Calculated properties

formula  space group  case  method  remark  result  measured
PtS2  Pbca  2D slab, 2-layer stack  sX-LDA  -  calculated bandgap 2.3 eV  PtS2 (1T layered, P-3m1): band gap = 1.03 eV (few layers, film, 3.8 nm, 77 K, STS)
SrLaRu2Ge2  P4mm  substitutional hafnium on the lanthanum site, 1/4 substitution  r²SCAN  -  ΔE_sub 1.0 eV  -
SrPtAuAl5  Imm2  (100) surface plane, 10.3 Å thick film  PBEsol  -  workfunction 4.1 eV  -
Mg7In  C2/m  neutral magnesium vacancy (next to 2 In and 10 Mg), cell size N_atoms = 32  r2SCAN+SOC  -  near-Fermi-level density of states (DOS, window half-width ≈ 0.4 eV) 0.389 states/eV per atom  -
Al2PbBr6  R3  -  r2SCAN+D3(BJ)  -  formation enthalpy -1.2 eV/atom  -
Ca3NiIn3Ge2  P-62m  (10-10) surface plane, 12.6 Å thick film  SG4  -  near-Fermi-level density of states (DOS, window half-width ≈ 0.2 eV) 0.546 states/eV per atom  -
Ti5Ru3  -  (110) film, about 9 Å thick, with Mn for the outermost Ru  r²SCAN  -  near-Fermi-level density of states (DOS, window half-width ≈ 0.2 eV) 0.865 states/eV per atom  -
Hf2NbGe2  P4/mbm  -  HSE06  -  average volume per atom 18 Å³/atom  -
Li2TlAsI6  -  (11-20) slab, roughly 11 angstroms thick, using the ordered phase's crystallographic axes, outermost iodine atoms replaced by bromine  TM  doubtful: a label or description may not fit the structure that was computed  CBM depth below vacuum 4.3 eV  -
PbSnS3  Pnma  (010) surface, 7.8 Å film  HSE06  -  calculated min. direct gap 3.128 eV  bulk PbSnS3 (orthorhombic, Pnma): band gap = 1.05 eV
TiTcPtAl  F-43m  neutral titanium-on-platinum antisite defect, 32-site supercell, all Δμ = 0 relative to the elemental phases  r²SCAN  -  defect formation energy 2.2 eV  -
NaLiZnSe2  C2/m  (110) surface, 11.4 Å film  r²SCAN  -  CBM depth below vacuum 2.8 eV  -
Pd2Au6Al  C2/m  -  PBEsol  -  formation enthalpy -0.2 eV/atom  -
IrAl6Si2  P31m  neutral iridium-on-aluminum antisite defect (4-fold site), cell size N_atoms = 27  r²SCAN  -  near-Fermi-level density of states (DOS, window half-width ≈ 0.4 eV) 0.284 states/eV per atom  -
SrGa2Al  Pnma  -  HSE06  -  near-Fermi-level density of states (DOS, window half-width ≈ 0.4 eV) 0.222 states/eV per atom  -
UCd2O5  C2/c  substitutional selenium on the oxygen site (site 2 of 3), 1/20 substitution  HSE06  -  calculated widest gap in the density of states around E_F 2.731 eV; calculated HOMO-LUMO gap 2.731 eV  -
Bi2STeCl2  P3m1  -  HSE06+D3(BJ)  -  formation enthalpy -0.7 eV/atom  -
PdCuIn4  I422  neutral Pd vacancy, 24-atom cell  PBEsol  doubtful  near-Fermi-level density of states (DOS, window half-width ≈ 0.4 eV) 0.384 states/eV per atom  -
In3Al2NP4  Cm  (010) surface plane, 5.9 Å thick film  r2SCAN+rVV10  -  CBM depth below vacuum 4.4 eV  -
PtSnSe  Pca21  -  HSEsol+SOC  -  average electron effective mass 0.17 m₀  -
Sb2S2Se  C2/m  substitutional chlorine on the sulfur site (3-fold site), 1/12 substitution  LDA  doubtful: it relaxed to a cell whose proportions differ from the given one's by over 8%  calculated widest gap in the density of states around E_F 0.271 eV; calculated HOMO-LUMO gap 0.000 eV  Sb2S2Se (alloy, Pnma): band gap = 1.42 eV (film, optical transmission)
CaY2Cu6  P6/mmm  (10-10) surface, 18.8 Å film  SG4  doubtful  near-Fermi-level density of states (DOS, window half-width ≈ 0.2 eV) 0.621 states/eV per atom  -
TaCo2Ni  P4/mmm  neutral Co-on-Ni antisite, 32-atom cell, from the pure elements  PET-OMat-S (machine-learned potential)  -  defect formation energy 0.2 eV  -
Au7Ag2  P-31m  -  SevenNet-l3i5 (machine-learned potential)  without LO-TO splitting  ω_max(Γ) 127 cm^-1  -